Compound & Space group & Case & Functional & Remark & Result & experiment \\
\hline
zirconium silicate (ZrSiO₄) & Cmmm & with the lattice vectors of ZrGeO₄ & GGA-PBEsol & doubtful & static relative permittivity 124.0 & unstrained ZrSiO4 (phase not stated): static permittivity = 12 (293 K) \\
BiSb3Te6 & - & sheet & r²SCAN & - & electron affinity (EA) 4.36 eV & - \\
NbWC & P3m1 & +0.5% uniaxial strain parallel to [112̄0] & vdW-DF-C09 & - & V/N 13.1 Å³ per atom & - \\
CdAl₄O₇ & C2/c & uniaxially strained by +2.4% along [100], zero transverse strain & rSCAN & - & effective mass of electrons 0.42 m_e & - \\
In₅S₅Cl & P2₁/m & +2.25% isotropic strain within the (001) plane & GGA-PBE & - & V/N 25.7 Å³ per atom & unstrained In5S5Cl (P21/m): volume = 23.65 Å³/atom (diffraction) \\
LiCuB₂Si₂ & P3̄m1 & at 3 GPa & r2SCAN+D4 & - & average DOS within approximately ±0.2 eV of the Fermi level 0.145 states/eV per atom & - \\
InGaSSe & - & sheet, +1.5% biaxial strain in its plane & GGA-PBEsol & - & electron affinity (EA) 4.55 eV & - \\
Ga₃AlN₄ & C2/m & - & DFT-LDA & doubtful & effective mass of electrons 0.28 m_e & - \\
SnC₃O₈ & P3m1 & - & PBE0@PBE & - & calculated energy gap 3.94 eV & - \\
manganese ditelluride (MnTe₂) & Pa3̄ & - & r²SCAN & - & average DOS within approximately ±0.4 eV of the Fermi level 0.467 states/eV per atom; near-E_F spin polarization 13.86 %; maximum local spin moment 3.700 μB & ordered moment = 5 μB (cubic, for Mn, 4.2 K) \\
Sn3Si2GeO12 & P2 & - & r²SCAN & - & calculated energy gap 2.73 eV & - \\
niobium dioxide (NbO₂) & I4₁/amd & - & GGA-PBEsol & - & V/N 11.6 Å³ per atom & NbO2 (I41/a): volume = 11.68 Å³/atom (diffraction) \\
HfPtSi & Pnma & -1% biaxial strain in the (001) plane & GGA-PBEsol & - & E(ε) − E(0) 3.713 meV per atom; average in-plane stress (σ_xx + σ_yy)/2 (tensile > 0) -3.777 GPa & - \\
niobium (Nb) & - & - & optB88-vdW & - & V/N 18.0 Å³ per atom & volume = 18.56 Å³/atom (diffraction) \\
PbZrO3 & Amm2 & - & DFT-LDA & - & calculated smallest direct gap 2.803 eV & - \\
hexagonal LiO & P63/mmc & - & GGA-PBEsol & - & static relative permittivity 9.0 & - \\